Computed values

Task: estimate the LDA result for the (110) surface plane of tetragonal La₂H₅ in I4₁/amd (5.8 Å thick film) (remark: doubtful: it includes the strain energy of another functional's geometry).
Answer: E_surf 1.02 J/m^2

Task: estimate the PBEsol+D3(BJ) result for Sr2Na4SeS3 in Cm (remark: doubtful).
Answer: direction-averaged hole mass m_h (harmonic mean) 0.942 m₀

Task: estimate the r²SCAN result for the (001) surface plane of tetragonal PdIn₄ in P4/nbm (11.6 Å thick film).
Answer: electron work function 3.75 eV

Q: What does PBEsol+DMFT give for HfCrFeAl in F-43m?
A: The largest paramagnetic-state d-shell local moment at long times is 2.836 Bohr magnetons and the max. instantaneous d moment is 3.194 Bohr magnetons.

Task: estimate the r²SCAN result for a neutral Mg antisite on the Pd site (Mg_Pd) (site 2 of 3) in tetragonal Ca₂MgPd₄Sb₃ in P4̄m2 (simulation box of 30 atoms).
Answer: avg. 1NN radial relaxation around the defect (+ outward, − inward) 0.116 Å and maximum host-atom displacement Δr_max 0.141 Å

Task: estimate the r²SCAN result for the (11-20) surface of CsNaPH in P3m1 (20.3 Å film).
Answer: conduction band minimum below the vacuum level 1.74 eV

Q: What does HSE03 give for TiTaB3 in Cmcm?
A: The computed band gap is 0.00 eV.

Task: estimate the OFR2 result for monoclinic MgBeSe₂ in Cm (remark: doubtful: it includes the strain energy of another functional's geometry).
Answer: E_form -1.04 eV per atom

Task: estimate the r²SCAN result for the (110) surface of Sc8C2N3 in C2/m (11.0 Å film).
Answer: E_surf 1.71 J/m^2

Task: estimate the r²SCAN0 result for a Pb-for-Al substitution (Pb_Al) in orthorhombic lutetium orthoaluminate (LuAlO₃) in Imma (substituted fraction x = 1/8).
Answer: computed widest band gap in the vicinity of the Fermi level 2.437 eV, computed occupied-unoccupied gap 2.083 eV, total magnetic moment per cell 1 Bohr magnetons and largest local spin magnetic moment μ_spin 0.230 Bohr magnetons

Q: What does PBEsol give for orthorhombic SrAlGaS₄ in I222?
A: The CBM effective mass is 0.43 m₀.

Q: What does r²SCAN give for a Si-for-Al substitution (Si_Al) in orthorhombic Ru₃Al₂B₂ in Cmmm (substituted fraction x = 1/10)?
A: The density of states N(E) averaged over approximately E_F ± 0.4 eV is 0.385 states/eV per atom.

Q: What does SevenNet-l3i5+D3(BJ) (machine-learned potential) give for a neutral missing S atom (v_S) (site 4 of 7) in a sheet of Hf₄S₇Se (relative to the pure elements, supercell of 36 atoms)?
A: The defect formation energy is 2.72 eV.

Task: estimate the r²SCAN result for an In-for-Cd substitution (In_Cd) in chalcopyrite cadmium germanium diarsenide in I4̄2d (substituted fraction x = 1/10).
Answer: length of lattice vector a 5.984 Å, c-axis length 11.39 Å, average distance from the impurity site to the 4 nearest atoms 2.667 Å and ΔV_atom/V_atom 0.977 %

Task: estimate the r²SCAN-L result for LiCd2GaSe2S2 in Fmm2.
Answer: E_form -0.91 eV per atom

Task: estimate the PBEsol result for a neutral missing Sb atom (v_Sb) (site 3 of 4) in tetragonal La₄Ni₃Sb₈ in P4̄m2 (relative to the pure elements, supercell of 30 atoms) (remark: doubtful).
Answer: defect formation energy 2.88 eV

Task: estimate the HSE06 result for the (110) surface plane of orthorhombic sodium aluminum tetrafluoride (NaAlF₄) in Cmcm (7.1 Å thick film).
Answer: ionization potential (IP) 9.78 eV

Q: What does HSE06 give for a Mn-for-Cu substitution (Mn_Cu) (next to 10 Cu and 2 In) in cubic Cu₇In in Fm3̄m (substituted fraction x = 1/28)?
A: The density of states N(E) averaged over approximately E_F ± 0.4 eV is 0.201 states/eV per atom, the spin polarization around the Fermi energy is -8.28 %, the total magnetic moment per cell is 4.592 Bohr magnetons and the largest local spin magnetic moment μ_spin is 4.334 Bohr magnetons.

Task: estimate the HSE06 result for the (001) surface of MgV4S8 in F-43m (4.9 Å film).
Answer: total magnetic moment per atom 0.46 μB/atom

Q: What does r²SCAN give for a neutral missing Au atom (v_Au) in tetragonal Pd₂AuIn in P4/mmm (relative to the pure elements, supercell of 32 atoms)?
A: The defect formation energy is 1.26 eV.

Q: What does r²SCAN give for a neutral native O interstitial (Oᵢ) in rhombohedral Zn₂CrAl₃O₈ in R3̄m (simulation box of 28 atoms)?
A: The total magnetic moment per cell is 6 Bohr magnetons and the largest local spin magnetic moment μ_spin is 2.518 Bohr magnetons.

Q: What does r²SCAN+rVV10 give for a Co-for-Se substitution (Co_Se) in β-gallium monoselenide in P6₃/mmc (substituted fraction x = 1/16) (remark: doubtful: the moment doesn't fit the electron count, so bands are partly filled on this k-mesh)?
A: The computed widest band gap in the vicinity of the Fermi level is 0.307 eV and the computed occupied-unoccupied gap is 0.000 eV.
Experiment gives undoped GaSe (P63/mmc) a band gap of 2.0 eV.

Task: estimate the PET-OMat-S (machine-learned potential) result for the (112̄0) surface plane of rhombohedral Cd₄Se₃Te in R3m (6.6 Å thick film).
Answer: E_surf 0.25 J/m^2

Q: What does r²SCAN give for Sc2NiIn2Sn4 in Cmmm?
A: The computed band gap is 0.00 eV.

Q: What does PBEsol give for the (100) surface of ScAgGa in Immm (4.5 Å film)?
A: The electron work function is 4.24 eV.

Task: estimate the r²SCAN result for orthorhombic Ti₃MoCo₂ in Cmmm.
Answer: V/N 14.1 Å^3/atom

Task: estimate the PET-OMat-S (machine-learned potential) result for Zn substituting for Al (site 1 of 3) in Ni4AuAl3 in P4/mmm (1 in 12).
Answer: substitution energy E_sub 0.81 eV

Q: What does r²SCAN give for trigonal TlGeSbBr₆ in P312?
A: The direction-averaged hole mass m_h (harmonic mean) is 0.555 m₀.

Task: estimate the PBEsol result for the (001) surface plane of tetragonal NaPrO₂ in I4₁/amd (5.4 Å thick film).
Answer: total magnetic moment per atom 0.50 μB/atom

Q: What does SG4 give for the (100) surface plane of orthorhombic YCoGe₂ in Cmcm (4.1 Å thick film) (remark: doubtful: it includes the strain energy of another functional's geometry)?
A: The E_surf is 1.40 J/m^2.

Task: estimate the rev-vdW-DF2 result for monoclinic NbCr₂Se₂S₄ in Cm.
Answer: E_form -0.78 eV per atom

Q: What does r²SCAN+SOC give for a neutral missing La atom (v_La) (site 1 of 2) in orthorhombic La₃PSe₂ in Immm (relative to the pure elements, supercell of 30 atoms) (remark: doubtful: it includes the strain energy of another functional's geometry)?
A: The defect formation energy is 2.96 eV.